Computed values

MACE-MPA-0+D3(BJ) (machine-learned potential) run on Bi5SbSe4Te5 (P3m1) finished: ΔE_f = -0.31 eV atom⁻¹
PBEsol run on Ge2OS5Sn (P1) finished: ΔH_mix relative to SnGe2O6 (C2) and SnGe2S6 (C2) = 17.30 meV atom⁻¹
PBE run on AlInMgO4 (R3m), neutral Vac(Al) center, 28-atom supercell finished: total spin moment per cell = 3 Bohr magnetons, highest spin moment of any atom = 0.506 Bohr magnetons
HSE06@PBE run on rutile O2Sn, (001) surface, 4.9 Å thick film finished: computed smallest direct gap = 2.100 eV [measured: bulk O2Sn (rutile, P42/mnm): band gap 3.6 eV (direct, low temperature)]
LDA run on AsBiGaIn (P3m1), (11-20) surface, 6.5 Å thick film finished: electron affinity χ = 4.53 eV
PET-OMAD-S+D3(BJ) (machine-learned potential) run on Al6In2N12ScY3 (P31m) finished: ΔE_f = -1.18 eV atom⁻¹
PBEsol+D3(BJ) run on rock salt AgCl (Fm-3m), neutral Vac(Ag) center, 32-atom supercell finished: computed largest spacing between adjacent energy levels near the Fermi level = 1.167 eV, computed E_LUMO − E_HOMO = 0.000 eV [measured: undoped AgCl (rock-salt, Fm-3m): band gap 3.2 eV (300 K, indirect)]
PBEsol+D3 run on 1T-Se2Sn, sheet, number of layers: 3 finished: IP = 5.92 eV
PET-OMat-S (machine-learned potential) run on Pt4Ru (Immm), (001) surface, 20.7 Å thick film finished: surface energy γ = 1.84 J m⁻²
PET-OMAD-S (machine-learned potential) run on Ba5Ge3 (P4/ncc), neutral Ge(i) center, 32-site supercell, μ_Ba at the Ba-rich limit finished: E_f = 1.69 eV
PBE run on ZrTaSi4 (F222), (110) surface, 8.5 Å film (remark: doubtful: it includes the strain energy of another functional's geometry) finished: surface energy γ = 2.30 J m⁻²
MACE-MPA-0 (machine-learned potential) run on AlO3Pr (R-3c) finished: V/N = 11.0 Å3/atom [measured: volume 10.78 Å³/atom (diffraction)]
RPBE run on ordered Sn0.5Si0.5C (P6_3mc), (11-20) surface, 6.7 Å thick film finished: computed electronic band gap = 0.57 eV
PBE run on In4AlGa3N8 (Pm) finished: V/N = 13.7 Å3/atom
WC run on Pd, (001) film, ~10 Å thick, outermost Pd replaced by Au finished: mean density of states in a window of roughly ±0.2 eV centred on E_F = 1.289 states/eV per atom
r²SCAN run on T′-CuLa2O4 (I4/mmm), (100) surface, 5.9 Å thick film (remark: doubtful) finished: mean density of states in a window of roughly ±0.2 eV centred on E_F = 0.158 states/eV per atom
rVV10 run on NbSe4W (P-6m2), Sb(Nb) center, substitution level 1/4 finished: mean density of states in a window of roughly ±0.4 eV centred on E_F = 0.291 states/eV per atom
PBEsol run on MnCoBiSb3 (Pm) finished: mean density of states in a window of roughly ±0.4 eV centred on E_F = 0.552 states/eV per atom, DOS spin polarization near E_F = -24.29 %, highest spin moment of any atom = 3.025 Bohr magnetons
PET-OMAD-S (machine-learned potential) run on rhombohedral CdO3Sn, (11-20) surface, 11.0 Å thick film finished: surface energy γ = 1.18 J m⁻²
MACE-MPA-0+D3(BJ) (machine-learned potential) run on Cl6NiTi (R3), sheet, 1-layer-thick film finished: ΔE_f = -1.33 eV atom⁻¹
PBE+D3(BJ) run on SSeW (Cm), sheet, number of layers: 3 finished: cleavage energy = 0.58 J m⁻²
r²SCAN+rVV10 run on Se4TaW (P-6m2), neutral Vac(Se) center (next to 3 Ta), 24-atom supercell (remark: doubtful) finished: mean density of states in a window of roughly ±0.4 eV centred on E_F = 0.320 states/eV per atom
LDA run on TiPS3 (R-3), sheet, 1 layer finished: computed electronic band gap = 0.00 eV
r²SCAN run on K4P2Zn (R-3m), (11-20) surface, 8.5 Å thick film finished: surface energy γ = 0.36 J m⁻²